DFT results

Within hybrid DFT (HSE06), a (010) slab of TiRu6Si5 (#65) (6.2 Å film) is found to have a calculated band gap of 0.00 eV.
Within PET-OMat-S (machine-learned potential), Al2MnWO8 (#65) is found to have a bulk modulus of 192 GPa.
As measured, CaRuO3 (orthorhombic distorted perovskite, Pnma) has a Debye temperature of 370 K (ceramic, calorimetric, from T^3 term, 3-10 K, thermal-relaxation calorimetry). Within DFT (r2SCAN), CaRuO3 (#182) is found to have an elastic constant C33 of 382.1 GPa, an elastic constant C44 of 56.63 GPa, a Poisson's ratio (Hill average) of 0.297, a longitudinal speed of sound in a polycrystal of 6.402 km/s, a transverse speed of sound in a polycrystal of 3.439 km/s and an elastic Debye temperature of 482.8 K.
Within DFT (r2SCAN), a (100) slab of CaNiPN (#129) (10.9 Å film) is found to have a surface energy of 1.41 J/m2.
O on the F site (O_F) (site 2 of 3) in CaCrF5 (#15) (1 in 20) was studied in DFT (r2SCAN), where its lattice constant a equals 8.956 Å, its lattice constant b equals 6.432 Å, its lattice constant c equals 7.531 Å, its mean distance from the doped site to its nearest neighbour equals 1.665 Å and its change in volume per atom equals -0.357 %.
Within optB88-vdW, neutral antisite Ge on the Pd sublattice (Ge_Pd) in Ca3PdGa3Ge2 (#157) (54-atom cell, from the pure elements) (remark: doubtful: it includes the strain energy of another functional's geometry) is found to have a formation energy of 0.90 eV.
A neutral U vacancy (V_U) in U4Re7Si6 (#229) (34-atom cell) was studied in PBEsol+SOC, where its density of states within about 0.4 eV of the Fermi level equals 0.916 states/eV per atom.
Within hybrid DFT (HSE06), a neutral Ta vacancy (V_Ta) in TaRuP (#62) (24-atom cell, from the pure elements) (remark: doubtful: it includes the strain energy of another functional's geometry) is found to have a formation energy of 2.93 eV.
A neutral Ba vacancy (V_Ba) (12-fold site) in Ba6RhSb2 (#157) (27-atom cell, from the pure elements) was studied in hybrid DFT (HSE06) (remark: doubtful: it includes the strain energy of another functional's geometry), where its formation energy equals -0.15 eV.
A sheet of Ta2Pt3S2Se8 (C2/m) (1 layer) was studied in PET-MAD-S 1.6 (machine-learned potential) (remark: doubtful: it includes the strain energy of another functional's geometry), where its formation energy equals -0.59 eV/atom.
Neutral antisite Al on the Na sublattice (Al_Na) in NaAlSi (#129) (24-atom cell) was studied in DFT (PBEsol), where its density of states within about 0.4 eV of the Fermi level equals 0.213 states/eV per atom.
Within r2SCAN+D3(BJ)-ATM, Ga on the Zn site (Ga_Zn) in LaPt2Zn2 (#139) (25% Ga) is found to have a density of states within about 0.4 eV of the Fermi level of 0.469 states/eV per atom.
A two-dimensional structure of NaTaBr6 (#12) (1 layer) was studied in rVV10, where its ionization energy equals 6.95 eV.
Mg2PtAl (P63/mmc) was studied in DFT (PBEsol), where its formation energy equals -0.70 eV/atom.
A (100) slab of ScAu8Ga2 (#2) (9.9 Å film) was studied in MACE-MPA-0 (machine-learned potential), where its surface energy equals 0.65 J/m2.
S on the O site (S_O) in HfZr3O (#166) (1 in 7) was studied in DFT (PBEsol), where its density of states within about 0.4 eV of the Fermi level equals 0.807 states/eV per atom.
In the lab, AgF (rocksalt, Fm-3m) shows a band gap of 2.8 eV (indirect). AgF (#194) was studied in hybrid DFT (HSE06) (remark: doubtful: it relaxed to a cell whose proportions differ from the given one's by over 8%), where its calculated band gap equals 1.57 eV.
Within hybrid DFT (HSE06), LaTiNbO6 (#5) is found to have a lattice constant a of 11.21 Å, a lattice constant b of 8.841 Å and a lattice constant c of 5.248 Å.
Within DFT (PBEsol), Ru on the Ti site (Ru_Ti) in Ti2AlC MAX phase (1 in 16) is found to have a substitution energy of 1.19 eV.
Within PET-OMat-S (machine-learned potential), Sc5NiAg4 (#123) is found to have a volume of 19.4 Å³/atom.
Within r2SCAN+SOC, a neutral Al vacancy in In7Al (Fm-3m) (32-atom cell, Al-rich) (remark: doubtful) is found to have a formation energy of -0.65 eV.
Within hybrid DFT (HSE06), a (010) slab of Hg5SeTe4 (#8) (4.6 Å film) is found to have a calculated band gap of 1.91 eV.
The (110) surface of Ti4CuGa5 (P4/m) (4.4 Å film) was studied in PET-OMat-S (machine-learned potential), where its surface energy equals 1.79 J/m2.
Co4CuGa5 (#123) was studied in hybrid DFT (HSE06), where its calculated band gap equals 0.00 eV.
Within DFT (r2SCAN), a neutral Bi vacancy (V_Bi) in MgPt6Bi (#123) (32-atom cell) is found to have a density of states within about 0.4 eV of the Fermi level of 0.668 states/eV per atom.
A neutral W vacancy (V_W) (site 4 of 4) in W4MoS10 (#160) (45-atom cell) was studied in r2SCAN+D3(BJ), where its mean outward shift of the defect site's first shell of neighbours equals 0.007 Å and its largest shift of a host atom equals 0.348 Å.
Within rVV10, a two-dimensional structure of Mo4S5Se2Te (#6) (3 layers) is found to have a hole mass (harmonic mean over directions) of 1.329 m_e.
As measured, GeSe (Pnma) has a band gap of 1.26 eV (nanostructure, 4 layers, diffuse reflectance). Within hybrid DFT (HSE06), a two-dimensional structure of GeSe (#166) (3 layers) is found to have a calculated band gap of 0.70 eV.
As measured, Ca2CdAs2 (Cmc21) has a volume of 25.44 Å³/atom (296 K, diffraction). Within hybrid DFT (HSE06), Ca2CdAs2 (#36) is found to have a volume of 25.7 Å³/atom.
Within GAM, substitutional Ni (Ni_Si) in BC8 Si (1 in 64) is found to have a substitution energy of 1.00 eV.
Within DFT-LDA, SrSnO2 (#59) (remark: doubtful) is found to have a hole mass (harmonic mean over directions) of 1.741 m_e.
Within DFT (r2SCAN), a (0001) slab of Ag3Zn3In (#176) (9.3 Å film) is found to have a work function of 4.45 eV.